DFT results

1. C₄CuN₆ in P4₂/mnm, lattice fixed to that of MnC₄N₆: DFT-PBEsol shear modulus (Hill average) 8.27 GPa, Young's modulus (Hill average) 21.20 GPa, elastic constant C11 5.69 GPa, elastic constant C12 5.16 GPa, elastic constant C13 10.75 GPa, elastic constant C33 179.1 GPa
2. Ag₂Au₅ in R3̄m: PET-OMat-S (machine-learned potential) shear modulus (Hill average) 12.29 GPa, Young's modulus (Hill average) 35.65 GPa, Poisson's ratio (Hill average) 0.450, longitudinal speed of sound in a polycrystal 2.918 km/s, transverse speed of sound in a polycrystal 0.878 km/s, elastic Debye temperature 114.0 K
3. AlNi₄W in F4̄3m: MACE-MPA-0 (machine-learned potential) shear modulus (Hill average) 79.74 GPa, Young's modulus (Hill average) 212.8 GPa, elastic constant C11 290.7 GPa, elastic constant C12 175.8 GPa, elastic constant C44 99.34 GPa, Poisson's ratio (Hill average) 0.334
4. FLi₃S₃Te in R3m: DFT-PBEsol shear modulus (Hill average) 7.85 GPa, Young's modulus (Hill average) 21.29 GPa, elastic constant C11 55.43 GPa, elastic constant C12 21.69 GPa, elastic constant C13 10.50 GPa, elastic constant C33 35.80 GPa
5. AsC₂PbV₄ in P6̄m2: PET-OMat-S (machine-learned potential) shear modulus (Hill average) 87.39 GPa, Young's modulus (Hill average) 218.5 GPa, elastic constant C11 274.4 GPa, elastic constant C12 94.84 GPa, elastic constant C13 76.61 GPa, elastic constant C33 267.0 GPa
6. AuSr₄Zn₃ in Pmm2: SevenNet-0 (machine-learned potential) shear modulus (Hill average) 8.93 GPa, Young's modulus (Hill average) 23.71 GPa, Poisson's ratio (Hill average) 0.327, longitudinal speed of sound in a polycrystal 2.666 km/s, transverse speed of sound in a polycrystal 1.352 km/s, elastic Debye temperature 142.7 K
7. AsHInRb in P6₃mc: DFT-PBEsol shear modulus (Hill average) 18.82 GPa, Young's modulus (Hill average) 46.56 GPa, elastic constant C11 66.21 GPa, elastic constant C12 26.45 GPa, elastic constant C13 15.34 GPa
8. ordered LiNbSe₀.₅S₂.₅ in Cm: SevenNet-0 (machine-learned potential) shear modulus (Hill average) 13.97 GPa, Young's modulus (Hill average) 37.94 GPa, Poisson's ratio (Hill average) 0.358, longitudinal speed of sound in a polycrystal 3.958 km/s, transverse speed of sound in a polycrystal 1.863 km/s, elastic Debye temperature 237.7 K
9. Ir₂O₆Sr in P3̄1m: MACE-MPA-0 (machine-learned potential) shear modulus (Hill average) 29.95 GPa, Young's modulus (Hill average) 80.17 GPa, elastic constant C11 168.8 GPa, elastic constant C12 101.2 GPa, elastic constant C13 51.43 GPa, elastic constant C33 81.52 GPa
10. Br₃CsLi₂ in P4̄m2: SevenNet-0 (machine-learned potential) shear modulus (Hill average) 8.05 GPa, Young's modulus (Hill average) 20.59 GPa, elastic constant C11 28.52 GPa, elastic constant C12 5.86 GPa, elastic constant C13 11.66 GPa, elastic constant C33 24.36 GPa
11. Cd₃Cl₃Sb in Pm3̄m, lattice fixed to that of Cd₃SbBr₃: PET-OMat-S (machine-learned potential) shear modulus (Hill average) 13.99 GPa, Young's modulus (Hill average) 35.75 GPa, elastic constant C11 47.55 GPa, elastic constant C12 16.36 GPa, elastic constant C44 13.02 GPa, Poisson's ratio (Hill average) 0.277
12. Cs₂GeMg in Cmcm: DFT-PBEsol shear modulus (Hill average) 5.29 GPa, Young's modulus (Hill average) 13.90 GPa, Poisson's ratio (Hill average) 0.314, longitudinal speed of sound in a polycrystal 2.295 km/s, transverse speed of sound in a polycrystal 1.196 km/s, elastic Debye temperature 115.8 K
13. CO₈Si₃ in C2: DFT-PBEsol shear modulus (Hill average) 24.75 GPa, Young's modulus (Hill average) 65.04 GPa, Poisson's ratio (Hill average) 0.314, longitudinal speed of sound in a polycrystal 6.447 km/s, transverse speed of sound in a polycrystal 3.359 km/s
14. Al₄Cu₂Ru in Cmmm: MACE-MPA-0 (machine-learned potential) shear modulus (Hill average) 76.47 GPa, Young's modulus (Hill average) 194.2 GPa, Poisson's ratio (Hill average) 0.270, longitudinal speed of sound in a polycrystal 6.662 km/s, transverse speed of sound in a polycrystal 3.741 km/s, elastic Debye temperature 507.2 K
15. AlB2-type TiB2 in P6/mmm: PET-OMat-S (machine-learned potential) shear modulus (Hill average) 247.1 GPa, Young's modulus (Hill average) 556.4 GPa, elastic constant C11 631.6 GPa, elastic constant C12 76.53 GPa, elastic constant C13 98.97 GPa, elastic constant C33 442.1 GPa [measured: shear modulus = 263 GPa, Young's modulus = 565 GPa (polycrystal, 293 K, evaluated trend of published measurements), C11 = 660 GPa (single crystal, dynamic resonance), C12 = 48 GPa (single crystal, dynamic resonance), C13 = 98.4 GPa (single crystal, 300 K, rectangular parallelepiped resonance), C33 = 458.1 GPa (single crystal, 300 K)]
16. C22H15Br2O6P in P1: SevenNet-0+D3(BJ) (machine-learned potential) shear modulus (Hill average) 5.41 GPa, Young's modulus (Hill average) 14.12 GPa, Poisson's ratio (Hill average) 0.305